{"compound": "Fe2B", "space_group": "C2/m, No. 12", "method": "HSE06", "V/N [A^3/atom]": 9.7, "expt.": "Fe2B (I4/mcm): volume 9.24 Å³/atom (diffraction)"}